Calculated properties

Task: estimate the PBE+D3 result for SnGeS₃ in P2₁/c.
Answer: calculated VBM–CBM gap 1.2 eV
Experimentally, it has a band gap of 2.23 eV.

Task: estimate the r²SCAN+rVV10 result for As2O5 in P212121.
Answer: calculated VBM–CBM gap 2.7 eV